Computed values

* Al3In3NP5 (space group P3m1), pressure: 1.5 GPa: PET-OMat-S (machine-learned potential) lowest optical phonon at the zone centre (negative if imaginary) 36.59 cm⁻¹
* Li2O (space group P4_2/mnm), biaxially strained by +2% in the (001) plane: PET-OMAD-S (machine-learned potential) volume 10 Å³/atom; vs expt.: unstrained Li2O (Fm-3m): volume = 8.23 Å³/atom (diffraction)
* AlAsB3P3 (space group Pm): LDA energy of formation -0.2 eV/atom
* B2Cu2STe3 (space group C2): HSE06 theoretical band gap 1.7 eV